Calculated properties

Calculations on SmBiV₂W₂O₁₂ (P2₁, no. 4) with r2SCAN+U yield a volume per atom of 12.1 A^3/atom.
With HSE06, we obtain for B1 calcium polonide a volume per atom of 35.0 A^3/atom.
With r2SCAN, we obtain for B2 TiZn (Pm3̄m, no. 221) a volume per atom of 15.2 A^3/atom.
Calculations on BaMgPt₂O₆ (Pnma, no. 62) with r2SCAN yield a volume per atom of 12.8 A^3/atom.
Calculations on CsHgGaSe₃ (C2/c, no. 15) with r2SCAN+rVV10 yield a volume per atom of 30.8 A^3/atom.
With r2SCAN, we obtain for HfTi₂B₂C₂ (R3̄m, no. 166) a volume per atom of 10.1 A^3/atom.
Calculations on NaMo₃Tc₃Te₃Se₃S₂ (R3, no. 146) with r2SCAN+rVV10 yield a volume per atom of 21.8 A^3/atom.
With HSEsol, we obtain for BaY₂ReN₅ (I4/mcm, no. 140) a volume per atom of 14.5 A^3/atom.
Calculations on Pb₂MoO₄ (P2₁/c, no. 14) with r2SCAN+U yield a volume per atom of 17.2 A^3/atom.
With r2SCAN, we obtain for Y₃CN (P3m1, no. 156) a volume per atom of 19.7 A^3/atom.
With r2SCAN, we obtain for Li₄CaC₁₈As (P3m1, no. 156) a volume per atom of 10.2 A^3/atom.
Calculations on Be2GeO4 (I-4) with r2SCAN yield a volume per atom of 9.1 A^3/atom.
Calculations on Bi6WO12 (R-3) with r2SCAN yield a volume per atom of 15.5 A^3/atom.
With PBEsol, we obtain for ThGeC₆ (P6₃mc, no. 186) a volume per atom of 23.8 A^3/atom.
With r2SCAN, we obtain for ordered Ge₀.₁₂₅Si₀.₈₇₅O₂ (P3₁21, no. 152) a volume per atom of 12.7 A^3/atom.
Calculations on ScIrS₃ (R3̄, no. 148) with r2SCAN yield a volume per atom of 18.6 A^3/atom.
Calculations on Li₃CrF₆ (P2₁/c, no. 14) with r2SCAN+U yield a volume per atom of 9.4 A^3/atom.
Experiment gives GeTe (Fm-3m) a volume of 26.81 Å³/atom (diffraction). Calculations on cubic germanium telluride with HSE06 yield a volume per atom of 26.4 A^3/atom.
With r2SCAN, we obtain for Hf3Si2 (P4/mbm) a volume per atom of 17.9 A^3/atom.
With PBEsol, we obtain for LiAl₃ (R3̄m, no. 166) a volume per atom of 16.3 A^3/atom.
Calculations on Cs₂Tl₂PdSn₂Te₉ (P4/mbm, no. 127) with r2SCAN+rVV10 yield a volume per atom of 35.1 A^3/atom.
Calculations on CsInTe₂ (C2/c, no. 15) with r2SCAN+rVV10 yield a volume per atom of 43.1 A^3/atom.
With r2SCAN, we obtain for MgNb₆O₁₆ (P1, no. 1) a volume per atom of 12.0 A^3/atom.
With r2SCAN+rVV10, we obtain for Tl₄GaSi₃Te₉ (R3̄m, no. 166) a volume per atom of 35.4 A^3/atom.
With r2SCAN, we obtain for Zn3Al2Ge3P8 (P-4) a volume per atom of 20.1 A^3/atom.
Calculations on Au₄Ga₃ (I4̄3d, no. 220) with r2SCAN yield a volume per atom of 17.8 A^3/atom.
With r2SCAN, we obtain for K₂Ge₂TaNbO₁₀ (Pc, no. 7) a volume per atom of 15.5 A^3/atom.
With r2SCAN+rVV10, we obtain for CdZnHf₂N₄ (P3m1, no. 156) a volume per atom of 12.7 A^3/atom.
With r2SCAN+rVV10, we obtain for MgHgSb4 (F222) a volume per atom of 31.3 A^3/atom.
With r2SCAN, we obtain for PbTaS₃ (Pnma, no. 62) a volume per atom of 22.1 A^3/atom.
With vdW-DF3-opt2, we obtain for Nb₂In₂CS₂ (R3̄m, no. 166) a volume per atom of 18.9 A^3/atom.
Calculations on Li₂ZnIn₄Se₄S₂ (P3̄m1, no. 164) with r2SCAN+rVV10 yield a volume per atom of 24.7 A^3/atom.